MACE-MPA-0 (machine-learned potential) predicts that AgCuGa2O4 in P-6m2, no. 187 (remark: without LO-TO splitting) has an ω_max(Γ) of 660 cm^-1. PBEsol predicts that TiW2 in Fmmm, no. 69 has a lowest ω_opt(Γ) (< 0 if imaginary) of 119.9 cm^-1. PBE predicts that Y2LuScO6 in P3m1, no. 156 (P3m1 atomic arrangement with 10% mixed pairs) has an atomic volume of 12.9 Å^3/atom. PBE gives ordered Ga0.5Al0.5N in R3m, no. 160 a lowest ω_opt(Γ) (< 0 if imaginary) of 176.8 cm^-1. PBE+D3(BJ) gives TiSe2 in P6_3/mmc, no. 194 (pressure: 2 GPa) an atomic volume of 20.3 Å^3/atom. As measured, TiSe2 (P-3m1) at ambient pressure has a volume of 21.80 Å³/atom (diffraction). PET-OMat-S (machine-learned potential) predicts that Zr2TaN3 in P-3m1, no. 164 has a bulk modulus K of 266 GPa. PBE predicts that ordered Ge0.25Si0.75 in P3, no. 143 has a unit-cell edge length a of 6.760 Å, a c-axis length of 6.444 Å, a crystal density of 3.065 g cm⁻³ and a mean nearest-neighbour (NN) spacing of 2.380 Å. PBEsol predicts that CSn2N4 in Pm, no. 6 has a crystal density of 5.762 g cm⁻³, a mean nearest-neighbour (NN) spacing of 1.763 Å, a unit-cell edge length a of 7.669 Å, a b lattice parameter of 3.231 Å, a c-axis length of 7.716 Å and an angle β between the conventional lattice vectors a and c of 112.9 degrees. r2SCAN+rVV10 gives ScCl3 in R-3, no. 148 (ε_biax = +4.5% in the (0001) plane) a calculated minimum direct band gap of 4.168 eV. GFN1-xTB (tight binding) gives Ge5Si7 in Cm a polycrystalline shear wave velocity of 3.481 km/s and a Debye temperature from elastic constants of 406.3 K. PBE gives GaTaO4 in Cmc2_1, no. 36 (ε_biax = -2% in the (010) plane) an atomic volume of 12.7 Å^3/atom. HSE06 gives cubic perovskite LaScO3 a calculated band gap of 4.04 eV. Measurements on LaScO3 (Pnma) find a band gap of 6.0 eV (onset of optical conductivity). PET-OMat-S (machine-learned potential) gives simple cubic Sb a bulk modulus K of 39 GPa. When Sb (R-3m) is measured, the bulk modulus is 38.3 GPa (298 K). PBEsol gives YTaO4 in P-4m2, no. 115 a lowest ω_opt(Γ) (< 0 if imaginary) of -163.2 cm^-1, an average high-frequency dielectric constant of 5.921, a long-wavelength index of refraction (isotropic average) of 2.433 and a birefringence (ne − no) of -0.264. LDA predicts that alpha-NaS in P-62m (-2% biaxial strain in the (0001) plane) has a me* of 0.37 mₑ. PBE predicts that KBi2TaO6 in P4mm, no. 99 has a hole effective mass (harmonic mean over directions) of 1.255 mₑ.